Computed values

Formula	Space group	Case	Theory	V/N [Å^3/atom]	observed
YGaInN3	P3m1	-	r²SCAN+rVV10	12.1	-
lithium manganese(III) oxide (LiMnO2)	P2/c	under 2 GPa	CHGNet 0.3.0 (machine-learned potential)	9.4	LiMnO2 (Pmmn) at ambient pressure: volume 9.23 Å³/atom (diffraction)